Simulation summary

formula & space group & case & observed & theory & remark & result \\
\hline
Cu$_4$NF & P-43m & - & - & DFT-PBEsol & doubtful & formation energy from the elements 0.1 eV atom⁻¹ \\
Ho$_2$CoGa$_3$ & P6$_3$/mmc & - & - & DFT-PBE & - & average volume per atom 18 A^3/atom \\
VTe$_2$ (vanadium ditelluride) & - & free-standing 2D crystal, biaxial in-plane strain ε = +1% & - & DFT (LDA) & doubtful & net spin moment 0.1 μB per atom \\
Cr$_4$OTe$_3$Cl$_4$ & Pmm2 & - & - & HSEsol & - & net spin moment 1.1 μB per atom \\
GeSi9 & R3m & - & - & DFT-HSE06 & - & calculated minimum direct band gap 2.136 eV \\
metacinnabar (mercury sulfide) & - & - & density 7.73 g/cm³ (cubic, black, 293 K), a = 5.851 Å (zinc blende, 298 K) & DFT-r2SCAN & - & volumetric mass density 7.379 g/cm³; mean nearest-neighbour (NN) spacing 2.571 angstrom; cell parameter a 5.939 angstrom; ⟨d$_{NN}$⟩ (S site, 4-fold coordination) 2.571 angstrom \\
BiCrO3 & R32 & -3% uniaxial strain along [0001] & unstrained BiCrO3 (C2/c): volume 11.78 Å³/atom (7 K, diffraction) & DFT-PBEsol & - & average volume per atom 12 A^3/atom \\
CaCd$_2$P$_2$ & P-3m1 & (0001) biaxial strain, ε$_∥$ = +2%, ε$_⊥$ = 0 & unstrained CaCd2P2 (P-3m1): band gap 1.58 eV (powder, photoluminescence) & RPBE & - & calculated electronic band gap 0.9 eV \\
HfZrW$_2$Mo$_2$ & Imm2 & at 9 gigapascals & - & rev-vdW-DF2 & - & DOS near E$_F$ (about ±0.2 eV) 0.476 states/eV per atom \\
Ba$_2$HgIn$_2$O$_6$ & R-3m & - & - & HSE06@PBE & - & calculated minimum direct band gap 1.640 eV \\
GaAlNP & Pmm2 & -1% biaxial strain parallel to (001) & - & DFT-PBE & - & average volume per atom 16 A^3/atom \\
Pt2Ge3 & P-3m1 & - & - & DFT-PBE & - & formation energy from the elements -0.2 eV atom⁻¹ \\
CuFeSeTe & Pmm2 & - & - & LDA (VWN) & - & largest single-site spin moment (m$_{max}$) 2.776 μ_B \\
Ga$_6$P$_4$SbAs & Cm & - & - & GFN1-xTB (tight binding) & without LO-TO splitting & highest optical phonon frequency at Γ 328 cm⁻¹ \\
TaAl & P4/mmm & - & TaAl (phase not stated): formation enthalpy -19.2 kcal/mol (298 K) & DFT-PBE & doubtful: it includes the strain energy of another functional's geometry & formation energy from the elements -0.2 eV atom⁻¹ \\
B2 AuCd & Pm-3m & - & volume 18.30 Å³/atom (diffraction) & BLYP & - & average volume per atom 21 A^3/atom \\